First-principles data

Compound	Space group	Theory	E_f [eV atom⁻¹]	measured
orthorhombic BIT	Aea2	DFT (r2SCAN)	-2.3	-
rhombohedral SbSiSe3	R-3	r2SCAN+rVV10	-0.4	-
hexagonal K3GdSi2O7	P63/mcm	DFT (r2SCAN)	-2.9	-
Fe(C4H4N8)(SCN)2·2H2O	P-1	r2SCAN+rVV10	0.0	-
trigonal Ba3MgSi2O8	P-3	DFT (r2SCAN)	-3.2	-
monoclinic Nd2HgO4	C2/m	DFT (r2SCAN)	-2.8	-
cubic TiSnF6	Fm-3m	DFT (r2SCAN)	-3.2	-
monoclinic SrBON	P21/c	DFT (r2SCAN)	-2.2	-
1T-iridium ditelluride	-	r2SCAN+rVV10	-0.3	-
tetragonal Na5NiO2S	P4/mmm	DFT (r2SCAN)	-1.2	-
garnet-type CGGG	-	DFT (r2SCAN)	-2.5	-
trigonal Cu2GaAlO4	P-3m1	DFT (r2SCAN)	-1.9	-
rhombohedral RbBS2	R-3c	r2SCAN+rVV10	-1.0	-
BiCuO3	Pnma	DFT (r2SCAN)	-1.0	-
Mg3B7O13Br	F-43c	DFT (r2SCAN)	-2.7	-
hexagonal Ba3SrRe2O9	P63/m	DFT (r2SCAN)	-2.6	-
calcium metagermanate wollastonite	-	DFT (r2SCAN)	-2.5	formation enthalpy = -1280 kJ/mol, or -2.66 eV/atom (298 K, thermochemical tables)
Mn2VO3(PO4)	Cm	r2SCAN+U	-2.4	-
tetragonal ZnMnGa4S8	P-4	DFT (r2SCAN)	-0.9	-
trigonal HfSeS	P3m1	r2SCAN+rVV10	-1.7	-
orthorhombic Sr2ScAlS5	Cmc21	DFT (r2SCAN)	-2.1	-
monoclinic SiCl3	C2/m	r2SCAN+rVV10	-1.4	-
BaPtAs	P213	r2SCAN+rVV10	-1.1	-
monoclinic Cu2Ga2TeS3	C2	DFT (r2SCAN)	-0.6	-
rhombohedral LaAlH6	R-3m	DFT (r2SCAN)	-0.4	-
trigonal Hf3C2N	P-3m1	DFT (r2SCAN)	-1.4	-
hexagonal Na3Ca3AlP4	P63mc	DFT (r2SCAN)	-1.0	-
tetragonal KLiSe	P4/nmm	DFT (r2SCAN)	-1.4	-
orthorhombic thallic fluoride	Pnma	DFT (r2SCAN)	-2.0	formation enthalpy = -136.9 kcal/mol (298 K)
tetragonal V3Te2	I4/mmm	r2SCAN+rVV10	-0.3	-
monoclinic CuV3O8	Cm	DFT (r2SCAN)	-2.2	-
triclinic Sc4Hf3O12	P-1	DFT (r2SCAN)	-3.8	-